Q: What does PET-MAD-S 1.6 (machine-learned potential) give for SrLaAg2Pb2 in P-3m1?
A: The elastic modulus C44 is 22.40 GPa, the Hill-averaged Poisson ratio is 0.274, the isotropic aggregate V_P is 3.127 km/s, the polycrystalline shear wave velocity is 1.746 km/s and the Debye temperature from elastic constants is 189.0 K.

Task: estimate the r²SCAN result for Y3GaN in Pm-3m.
Answer: ρ_calc 5.476 g/cc, average nearest-neighbor distance ⟨d_NN⟩ 2.565 Å, length of lattice vector a 4.737 Å and mean distance between the yttrium site and the 2 closest atoms 2.368 Å

Task: estimate the PBEsol on HSE06 bands with spin–orbit coupling result for MgZn2S3 in R3m.
Answer: isotropic average of the electron mobility at T = 300 K 326.7 cm² V⁻¹ s⁻¹, electron mobility (⊥ c, 300 K) 332.6 cm² V⁻¹ s⁻¹, electron mobility along the c axis at 300 K 315.1 cm² V⁻¹ s⁻¹, μ_h (300 K, directional average) 21.25 cm² V⁻¹ s⁻¹, μ_h (⊥ c, 300 K) 28.05 cm² V⁻¹ s⁻¹ and 300 K hole mobility along the crystallographic c axis 7.650 cm² V⁻¹ s⁻¹

Q: What does rev-vdW-DF2 give for Lu2SnN in R-3m?
A: The volume is 19.0 Å^3/atom.

Q: What does r²SCAN give for AgBSe2 in Cc (at 8 gigapascals) (remark: without LO-TO splitting)?
A: The maximum zone-center phonon frequency (no LO-TO splitting) is 685 cm-1.

Q: What does r²SCAN give for Zn2SnSiO6 in R3 (+3.6% equibiaxial strain in (11-20)) (remark: without LO-TO splitting)?
A: The maximum zone-center phonon frequency (no LO-TO splitting) is 731 cm-1.

Q: What does r²SCAN give for CuIn4Sb4S in R3m (lattice parameters set to CdIn4Sb4S values) (remark: without LO-TO splitting)?
A: The maximum zone-center phonon frequency (no LO-TO splitting) is 290 cm-1.

Q: What does HSE06 give for Cu2InBTe3Se in P1?
A: The ρ_calc is 6.007 g/cc, the average nearest-neighbor distance ⟨d_NN⟩ is 2.334 Å, the length of lattice vector a is 5.860 Å, the lattice constant b is 5.878 Å, the c lattice constant is 7.033 Å and the average Se nearest-neighbor distance is 2.085 Å.

Q: What does HSE06 give for Sn2Si3C4Ge in P3m1 (-0.5% uniaxial strain along [11-20])?
A: The DOS near E_F (about ±0.2 eV) is 0.081 states/eV per atom, the elastic strain energy is 0.263 meV/atom and the uniaxial stress (tension positive) is -1.251 GPa.

Q: What does r²SCAN+rVV10 give for 2H-WTe2 in P63/mmc (-1% uniaxial strain along [0001])?
A: The average lateral strain is 0.069 %.

Task: estimate the PET-OMat-S (machine-learned potential) result for VNi in P4/mmm.
Answer: G_H 86.92 GPa, Young's modulus (Voigt–Reuss–Hill average) 226.8 GPa, elastic modulus C11 357.9 GPa, elastic modulus C12 95.63 GPa, elastic modulus C13 123.4 GPa and elastic modulus C33 339.6 GPa

Q: What does HSE06 give for Pb4ZnS3Se2 in I4mm?
A: The calculated energy band gap is 0.92 eV.

Q: What does r²SCAN give for CaSnN2 in I-42d?
A: The calculated minimum vertical band gap is 1.713 eV.
When CaSnN2 (R-3m) is measured, the band gap is 2.3 eV (UV-vis diffuse reflectance).

Q: What does MACE-MPA-0 (machine-learned potential) give for Sn5Ge4Si in I-4?
A: The elastic modulus C44 is 26.53 GPa, the frequency of the highest optical mode at Γ in the computed cell is 291.8 cm-1, the mixing energy relative to Ge9Si and Sn9Si in the I-4 structure is 20.64 meV/atom, the Hill-averaged Poisson ratio is 0.335, the H_V (empirical estimate) is 3.151 GPa and the isotropic aggregate V_P is 3.957 km/s.

Q: What does GLLB-SC give for Bi2S2Te in C2/m (+0.75% axial strain in the [100] direction)?
A: The calculated minimum vertical band gap is 2.318 eV.

Q: What does PBEsol+DMFT give for Sr2MnSnO6 in I4/m?
A: The highest long-lived on-site d-electron moment in the paramagnetic (PM) phase is 2.972 μ_B and the largest instantaneous d-shell magnetic moment is 3.169 μ_B.